zinc silicon nitride (ZnSiN2) (P3m1) was studied in PBE, where its CBM effective mass equals 0.24 mₑ. Within GLLB-SC, AuCu2I3 (P3m1) (-1.2% uniaxial strain along [11-20]) is found to have a hole conductivity effective mass (directional harmonic mean) of 0.457 mₑ. Co2NCl (P3m1) was studied in PET-OMat-S (machine-learned potential) (remark: without LO-TO splitting), where its ω_max(Γ) equals 586 cm^-1. CsAsF6 (R-3) (on the lattice of CsSbF6) was studied in PBEsol (remark: doubtful; without LO-TO splitting), where its ω_max(Γ) equals 628 cm^-1. When Sn (I4/mmm) is measured, the volume is 29.51 Å³/atom (diffraction). Within r2SCAN, bct tin (I4/mmm) is found to have a cell volume per atom of 27.3 Å3/atom. ordered Cs0.5Li1.5O (P-3m1) was studied in PBE (remark: doubtful), where its cell parameter along the c axis equals 5.352 Å. As measured, Cd2CaP2 (P-3m1) at ambient pressure has a volume of 22.28 Å³/atom (diffraction). Cd2CaP2 (P-3m1) (pressure: 6 GPa) was studied in PET-OMat-S (machine-learned potential), where its cell volume per atom equals 20.8 Å3/atom. Within PBEsol, Ti2Zr3HfN6 (Amm2) (under biaxial strain of +3% in the (001) plane, other dimensions fixed) is found to have an average DOS within approximately ±0.4 eV of the Fermi level of 0.391 states/eV per atom, an E_strain of 39.05 meV/atom and a mean in-plane stress σ∥ (positive = tensile) of 17.31 GPa. As measured, Ta2O5 (rhombic) at ambient pressure has a density of 8.2 g/cm³. Within PBEsol, tantala (Ta2O5) (I4/mmm) (pressure: 5 GPa) is found to have a lattice parameter a of 5.227 Å, a cell parameter along the c axis of 9.357 Å, a crystal density of 5.740 g/cm3, an average nearest-neighbor distance of 1.889 Å, a smallest first-neighbour distance of tantalum of 1.862 Å and a first-shell Ta bond distance (max.) of 1.909 Å. Within PBEsol, a freestanding sheet of ordered W0.5Mo0.5O3 (strained -1% along both in-plane axes) is found to have a hole conductivity effective mass (directional harmonic mean) of 1.173 mₑ, an E_strain of 3.011 meV/atom and a mean in-plane stress (σxx + σyy)/2 (negative in compression) of -2.435 N/m. Within PBEsol, BaSrTi2O6 (I4mm) (-1% biaxial strain in the (100) plane) is found to have a cell volume per atom of 12.2 Å3/atom. Within r2SCAN, NiCoGeSi (Pmm2) is found to have a cell volume per atom of 11.9 Å3/atom. Within PBEsol, Mo2WN3 (C2/m) (+2.4% strain along [001], no Poisson relaxation) is found to have an average nearest-neighbor distance of 2.176 Å, a smallest first-neighbour distance of tungsten of 2.167 Å and a first-shell W bond distance (max.) of 2.181 Å. Sr2LiGe3 (Pnnm) (uniaxial strain ε = -3% along [010]) was studied in PBEsol, where its first-shell Li bond distance (max.) equals 2.882 Å and its average lateral strain equals 0.567 %. Within PET-OMat-S (machine-learned potential), Ti2ZrHf2N5 (Cm) (+1.2% equibiaxial strain in (010)) is found to have an E_strain of 5.109 meV/atom and a mean in-plane stress σ∥ (positive = tensile) of 5.989 GPa. Mg3Zn5SSe7 (Pm) (-1.5% biaxial strain in the (010) plane) was studied in PBE, where its theoretical VBM–CBM gap equals 1.64 eV.